First-principles data

Crystal; Symmetry; System; expt.; Theory; Calculated minimum direct energy gap [eV]
potassium tantalate; Pm-3m; +1.5% biaxial strain parallel to (110), zero out-of-plane strain; unstrained KTaO3 (Pm-3m): smallest direct gap = 4.15 eV (295 K, spectroscopic ellipsometry); DFT-HSE06; 4.016